Calculated properties

GGA-PBEsol run on Y3O4Cl (P4/mmm, #123) finished: me* = 0.50 mₑ
GGA-PBE run on ordered Hf0.5Ti0.5N (P4/nmm, #129), on the lattice of HfScN2 finished: mean NN distance = 2.150 angstrom, mean bond length between the Ti site and its 6 nearest neighbours = 2.254 angstrom
GGA-PBEsol run on TaN (P-62m), -1% biaxial strain in the (0001) plane finished: cell parameter a = 5.132 angstrom, lattice constant c = 2.912 angstrom, crystallographic density Dx = 14.62 g/cm³, mean NN distance = 2.066 angstrom, shortest N–X distance (X in the first shell) = 2.026 angstrom, longest N bond length in the first coordination shell = 2.146 angstrom; vs experimental value: unstrained TaN (hexagonal, P-62m): density 14.36 g/cm³ (theoretical density); unstrained TaN (ε, hexagonal, P-62m): a = 5.191, c = 2.906 Å
LAK run on LiFeF4 (Cmmm, #65) (remark: not the ground state) finished: largest local spin magnetic moment μ_spin = 4.299 μB
GGA-PBEsol run on Mo3Co (Pm-3n) (remark: doubtful) finished: mean density of states in a window of roughly ±0.2 eV centred on EF = 1.139 states/eV per atom
SevenNet-0 (machine-learned potential) run on WTaSiN (Pmm2, #25) (remark: doubtful: it relaxed to a cell whose proportions differ from the given one's by over 8%) finished: volume = 13.7 Å³ per atom
PW91 run on ordered NaTa0.5Nb0.5O3 (P4/mmm, #123) finished: calculated E_gap = 1.74 eV
GGA-PBE run on In3Ga2AlN6 (P3m1, #156) finished: heat of formation = -0.37 eV per atom
GGA-PBE run on GaAlNP (Pmm2, #25), -0.5% biaxial strain in the (010) plane finished: longest N bond length in the first coordination shell = 2.090 angstrom
PBE+D3(BJ) run on TiMoS4 (P2/m, #10), on the lattice of WMoS4 finished: mean density of states in a window of roughly ±0.2 eV centred on EF = 0.502 states/eV per atom
GGA-PBEsol run on ordered Hg0.5Zn0.5S0.375Te0.625 (P3m1, #156), +3.6% uniaxial strain along [1-100], other dimensions held finished: mean NN distance = 2.573 angstrom, shortest Hg–X distance (X in the first shell) = 2.535 angstrom, longest Hg bond length in the first coordination shell = 2.826 angstrom
PET-OMat-S (machine-learned potential) run on ordered In0.5Ga0.5Sb (Cm, #8), Cm order with 39% unlike pairs finished: heat of formation = -0.11 eV per atom
RPBE run on VPbPCl, atomically thin sheet, on the lattice of TaPbPCl (remark: doubtful) finished: mean density of states in a window of roughly ±0.2 eV centred on EF = 0.396 states/eV per atom
HSE run on SnSSe, sheet (remark: doubtful) finished: EA = 5.13 eV
LDA run on InGaS3 (R32, #155) finished: calculated E_gap = 0.30 eV; vs experimental value: InGaS3 (P61): band gap 2.73 eV (imaging spectroscopic ellipsometry)
GGA-PBE run on ordered CuSe0.5Te0.5 (P-6m2, #187) finished: lowest q = 0 optical phonon frequency ν_opt (minus sign if imaginary) = 78.32 cm-1